* CaBiS2F (P4/nmm): PBE+D3(BJ) calculated bandgap 0.80 eV
* TiNbAlC (11-20) surface (P-3m1), 7.7 Å slab: PBE calculated bandgap 0.00 eV
* C (P43212): HSE06 calculated bandgap 6.28 eV; vs experimental value: C (phase not stated): band gap = 5.47 eV (indirect)
* W2MoSi6, (100)-oriented slab, approximately 12 Å in thickness, {112}-oriented in the parent tetragonal frame, germanium in place of the outermost silicon: PBEsol calculated bandgap 0.00 eV
* wurtzite AlSb (P63mc), (10-10) surface, 7.5 Å film: PBE0@PBE calculated bandgap 2.35 eV; vs experimental value: bulk AlSb (F-43m): band gap = 1.58 eV (indirect)
* WPb2 (0001) surface (P6222), 10.2 Å slab: optB86b-vdW calculated bandgap 0.00 eV
* NbGe2 (I4/mmm), (001) surface, 12.7 Å film: r2SCAN calculated bandgap 0.00 eV; vs experimental value: bulk NbGe2 (P6222): band gap = 0 eV (a metal, no gap)
* GeBiSbTe4 (P2): PW91 calculated bandgap 0.00 eV; vs experimental value: GeBiSbTe4 (trigonal, R-3m): band gap = 0.2 eV
* HfTi2N3 (001) surface (Immm), 18.3 Å slab: PBE calculated bandgap 0.00 eV
* Ti3CN2 (001) surface (I4/mmm), 6.4 Å slab: PBEsol calculated bandgap 0.00 eV
* AlGaO3 (R-3): PBE calculated bandgap 4.12 eV; vs experimental value: AlGaO3 (alloy, R-3c): band gap = 6.45 eV (film, XPS energy-loss onset)
* alpha-cristobalite-like carbon dioxide (100) surface, 8.2 Å slab: HSE06@PBE calculated bandgap 7.31 eV
* Lu2GaAlO6 (R3): PBE0 calculated bandgap 6.58 eV
* GaAl2P3 (Imm2): HSE06@PBE calculated bandgap 2.28 eV
* ordered Ga0.5Al0.5As (010) surface (Cm), 8.0 Å slab: HSE06@PBE calculated bandgap 1.68 eV
* tungstenite (tungsten disulfide) (P63/mmc), free-standing 2D crystal, 3L: HSE06@PBE calculated bandgap 1.74 eV; vs experimental value: WS2 (2H, P63/mmc): optical gap = 1.99 eV (monolayer, film, photoluminescence)